First-principles data

1. CaO8V3 [C2/m]: HSE06 hybrid DFT computed bandgap energy 2.45 eV
2. NaO3Os [P21/m]: r2SCAN meta-GGA net magnetization 0.00 μB/atom
3. HfO6Si2 [C2/c]: r2SCAN meta-GGA E_form -3.26 eV per atom
4. Co6LiNi4 [P-3m1]: r2SCAN meta-GGA weighted surface energy γ̄ (Wulff shape) 1.67 J/m², area fraction of the dominant facet family in the Wulff shape 46 %, flatness of the Wulff polyhedron 1.84, crystal elongation from the Wulff construction 1, sphericity of the Wulff shape 0.84, formation energy E_f of 5 nm NPs 0.178 eV per atom
5. As2MgO10SnTi [P-1]: r2SCAN+rVV10, without spin-orbit coupling, over all directions average electron effective mass 3.64 mₑ
6. GeRhZr [Pnma]: r2SCAN meta-GGA bulk modulus B 178 GPa
7. Ba24FO31TcZr3 [P4mm]: r2SCAN meta-GGA D_calc 5.54 g/cc, energy of cohesion 5.57 eV per atom
8. Hf3Hg2N5PbSc3 [P3m1], no spin: r2SCAN meta-GGA computed bandgap energy 0.00 eV
9. Ba3O6Sc2 [R-3c]: r2SCAN meta-GGA E_form -3.31 eV per atom
10. Cu2MgY2 [P4/mbm], (111)-oriented surface: r2SCAN meta-GGA workfunction 3.33 eV
11. CuBeGaSe3 [Cm]: the study of doping limits (r2SCAN, against HSE06's band edges) n-type Fermi-level pinning position below the conduction band edge 0.91 eV, lowest Fermi level attainable by p-type doping, referenced to the VBM -0.20 eV
12. AlCuMg2Se4 [Pmn21]: HSE06 hybrid DFT computed direct band gap 2.83 eV, computed band gap including spin-orbit coupling 2.77 eV
13. Au4Pd3Ta [P4mm]: r2SCAN meta-GGA net magnetization 0.00 μB/atom
14. WIr8Pb [I4/mmm]: r2SCAN meta-GGA cell volume per atom 16.6 Å³ per atom
15. RuTe2 [Pa-3]: r2SCAN+rVV10 D_calc 8.96 g/cc, energy of cohesion 4.31 eV per atom [expt.: density 9.066 g/cm³ (pyrite)]
16. O2Rh [Pnma]: r2SCAN+rVV10 highest magnetic moment on any atom 0.29 Bohr magnetons, magnetisation μ_0M 0.00 T, modulus of the electron spin polarization P(E_F) 0.00 %, E(lowest non-FM order) − E(FM) -12.7 meV per magnetic atom
17. C26Sc6Ti20W [Imm2], H at an interstitial site: r2SCAN meta-GGA binding energy of a single interstitial H atom 1.61 eV, relaxation volume of one H interstitial -0.6 Å^3, change in the cell's net magnetic moment due to a single hydrogen interstitial -1.02 Bohr magnetons
18. Ca5Ni2O9 [P321]: r2SCAN+U+rVV10 cell volume per atom 11.6 Å³ per atom
19. AlCNSi [P3m1], (11-20)-oriented surface, against: TiO2: r2SCAN+rVV10 ionisation energy I at the semilocal level 4.42 eV, semi-local DFT electron affinity (EA) 2.98 eV
20. Al4F15Rh [R32]: HSE06 hybrid DFT computed bandgap energy 3.86 eV
21. ClPSSeZn4 [Pc]: HSE06 hybrid DFT computed bandgap energy 2.78 eV
22. GaNbO4 [C2/m]: HSE06 hybrid DFT cell volume per atom 12.4 Å³ per atom [expt.: GaNbO4 (C2): volume 12.59 Å³/atom (diffraction)]
23. wurtzite-kesterite Ag2S4SiZn: r2SCAN meta-GGA E_form -0.61 eV per atom
24. AsBiCaMgO6 [Pnma]: r2SCAN+U, scaled to measurement Mn²⁺ luminescence energy from r2SCAN+U 1.65 eV
25. Ca2BN2H [Pnma]: an estimate of Ce³⁺'s light (r2SCAN+U ΔSCF and a learned potential's force constants, scaled to measurement) estimated photon energy of 5d → 4f emission from trivalent cerium 1.76 eV
26. B2O6S [R32], (12-32)-oriented surface: r2SCAN+rVV10 γ_surf 0.24 J/m²
27. MoS4Ta2Te2 [R-3m]: r2SCAN+rVV10 cell volume per atom 21.3 Å³ per atom
28. AcBaNO3Si [Pnma]: SCAN computed direct band gap 3.36 eV
29. CHf [P63/mmc]: r2SCAN meta-GGA cell volume per atom 12.5 Å³ per atom
30. AlCCr2 MAX phase: r2SCAN meta-GGA cell volume per atom 11.3 Å³ per atom
31. Ba2BiCeO6 [P-1]: HSE06 hybrid DFT computed direct band gap 1.75 eV
32. γ-Ni2O4Si: B3LYP highest magnetic moment on any atom 1.69 Bohr magnetons, magnetisation μ_0M 0.00 T, E(lowest non-FM order) − E(FM) -1 meV per magnetic atom [expt.: Ni2O4Si (Pnma): ordered moment 2.03 μB (for Ni, 2 K, neutron powder diffraction)]